L12 ZrPt$_3$ in #221; r2SCAN; K$_0$: 242 GPa
UO$_2$(OH) in #87; r²SCAN+U; K$_0$: 50 GPa
MgVS$_2$ in #166; r2SCAN; K$_0$: 87 GPa
LiPaO$_3$ in #62; r2SCAN; K$_0$: 130 GPa
Au$_2$HgP$_2$ in #63; r2SCAN; K$_0$: 82 GPa
Ba$_2$B$_7$O$_8$N$_3$ in #5; r2SCAN; K$_0$: 71 GPa
LaRu$_2$IrBe$_2$ in #65; r2SCAN; K$_0$: 165 GPa
CrIr$_2$Zn in #194; r2SCAN; K$_0$: 221 GPa
RbCuSb$_2$Se$_2$S$_2$ in #63; r²SCAN+rVV10; K$_0$: 48 GPa
TiGeO$_4$ in #65; r2SCAN; K$_0$: 241 GPa
TiFeBeSi in #216; r2SCAN; K$_0$: 203 GPa
HT-TiPtGe in Pnma; r2SCAN; K$_0$: 187 GPa
NaSiH$_3$ in #186; r2SCAN; K$_0$: 11 GPa
orthorhombic NiGe, spin-unpolarized; r2SCAN; K$_0$: 149 GPa
Th$_3$Sc in #221; r2SCAN; K$_0$: 54 GPa
CaO$_2$ in #15; r2SCAN; K$_0$: 99 GPa
KNaThF$_6$ in #147; r²SCAN+rVV10; K$_0$: 49 GPa
PrSiB3 in I41/amd; PBE; K$_0$: 140 GPa
MgNi$_4$Si in #65; r2SCAN; K$_0$: 167 GPa
Th$_2$Ga in #140; r2SCAN; K$_0$: 73 GPa
Yb2ScSi2 in P4/mbm; r2SCAN; K$_0$: 69 GPa
Ti$_3$PtB$_4$ in #187; PBE; K$_0$: 220 GPa
MgHfS3 in Fddd; r2SCAN; K$_0$: 55 GPa
GdHfTa3C5 in Cm; r2SCAN; K$_0$: 259 GPa
HgCdSe2 in I-42d; r²SCAN+rVV10; K$_0$: 54 GPa
ErV$_2$B$_6$ in #191; PBE; K$_0$: 238 GPa
GdCo$_2$P$_2$ in #139; r2SCAN; K$_0$: 150 GPa
cristobalite-type PON in #24; r2SCAN; K$_0$: 58 GPa; vs measured: PON (alloy, I-42d): bulk modulus = 71 GPa (X-ray diffraction in a diamond anvil cell to 48 GPa)
AgBi$_2$VO$_6$ in #9; r2SCAN; K$_0$: 54 GPa
LaRh2Sn2 in P4/nmm; r2SCAN; K$_0$: 119 GPa
LuTiVB$_6$ in #191; r2SCAN; K$_0$: 240 GPa
YGa(BO$_3$)$_2$ in #148; r2SCAN; K$_0$: 177 GPa